Calculated properties

Crystal, Symmetry, Case, Functional, Remark, Result, expt.
Cu3SbS4, Pmn21, "Se substituting for S (site 2 of 3), 1 in 16", hybrid DFT (HSE06), -, density of states within about 0.4 eV of the Fermi level 0.008 states/eV per atom, -
Nb3Ni2, "I4/mmm, #139", -, MACE-MPA-0 (machine-learned potential), -, lowest optical phonon at the zone centre (negative if imaginary) 106.6 cm⁻¹, -
IrRu3(100) surface, "Pmmn, #59", film 8.5 angstroms in thickness, DFT (r2SCAN), -, surface energy 2.8 J/m2, -
Sb3SeTe, "P2/m, #10", -, SG4, "doubtful: the cells may differ in a second way, such as a distortion that only some of them made, so their differences needn't come from the stated change", energy of mixing from Sb3Te2 and Sb3Se2 in the R-3m structure 5.171 meV/atom, -
Ge2RuW, "Fm-3m, #225", "neutral tungsten-on-ruthenium antisite defect, cell size N_atoms = 32", DFT (r2SCAN), -, mean outward shift of the defect site's first shell of neighbours 0.071 Å; largest shift of a host atom 0.189 Å, -
N2TiW, "P3m1, #156", -, DFT (r2SCAN), -, computed band gap 0.0 eV, -
AgSe3SrY, "C2/m, #12", "neutral selenium-on-silver antisite defect, cell size N_atoms = 36", hybrid DFT (HSE06), "doubtful: a hybrid seldom loses a moment, so this one has probably kept a false state from its start", computed widest gap near the Fermi level 1.365 eV; computed gap between filled and empty levels 0.000 eV; net spin moment of the cell 0.000 μB; largest spin moment on one atom 0.000 μB, -
Ir3Sn2Ti2(11-20) surface, "R3m, #160", film 4.4 angstroms in thickness, BEEF-vdW, doubtful: it includes the strain energy of another functional's geometry, surface energy 1.4 J/m2, -
SrCaMg2Ag4, Pmm2, -, DFT (PBEsol), doubtful: the cell and its end members may not have kept one structure, energy of mixing from SrCaAg6 and SrCaMg6 in the Pmm2 structure -102.7 meV/atom, -
Ga3NiRh2, "P4/mmm, #123", -, DFT (PBEsol), -, density of states within about 0.4 eV of the Fermi level 0.461 states/eV per atom, -
Cu3Au-type GeMn3, -, -, DFT-LDA, -, density of states within about 0.4 eV of the Fermi level 1.618 states/eV per atom; spin polarisation near the Fermi level 15.08 %; largest spin moment on one atom 2.000 μB, "ordered moment = 0.87 μB (powder, for Mn, saturation magnetisation per Mn)"
MoNbSn4, "I4/mcm, #140", "lead at the tin position, sublattice concentration 1/16", DFT (r2SCAN), -, lattice constant a 6.845 Å; lattice constant c 11.25 Å; mean distance from the doped site to its 13 nearest neighbours 3.282 Å; change in volume per atom 0.592 %, -
AlCuIrTi, "F-43m, #216", "neutral titanium-on-aluminum antisite defect, 32-atom cell, μi = μi(pure element)", r2SCAN+SOC, -, formation energy 0.5 eV, -
Hf5N6Sc, "C2/m, #12", "neutral scandium-on-hafnium antisite defect (site 2 of 3), cell size N_atoms = 36", hybrid DFT (HSE06), -, density of states within about 0.4 eV of the Fermi level 0.245 states/eV per atom, -
G-phase Al16Ni7Ti6, -, "iron at the nickel position (site 1 of 2), sublattice concentration 1/7", r2SCAN+rVV10, -, substitution energy 1.0 eV, -
ordered W0.5Mo0.5Se2, "R3m, #160", "neutral tungsten-on-molybdenum antisite defect, 24-atom cell, μi = μi(pure element)", DFT (r2SCAN), doubtful: it includes the strain energy of another functional's geometry, formation energy 0.4 eV, -